{"formula": "2H-WS2", "sg": "P63/mmc, #194", "case": "nanosheet, 1-layer-thick film", "experimental value": "WS2 (R3m): electron affinity = 3.62 eV (film, 1 layer, inverse photoemission with UPS)", "xc": "rev-vdW-DF2", "electron affinity [eV]": 4.04}
{"formula": "WMoS2O2", "case": "nanosheet", "xc": "revPBE", "energy of mixing from WMoO4 and WMoS4 as such sheets [meV/atom]": 45.35}
{"formula": "TaMoTeSe3", "case": "nanosheet", "xc": "PET-OMAD-S (machine-learned potential)", "energy of formation [eV/atom]": -0.66}
{"formula": "magnesium oxide MgO", "case": "thin (110)-oriented layer, ca. 8 Å thick, outermost magnesium exchanged for cadmium", "xc": "LDA", "mean distance to the nearest neighbour [Å]": 1.965, "height between the outermost atoms [Å]": 6.705, "distance from a replaced site to the nearest atom of the rest of the film [Å]": 2.077}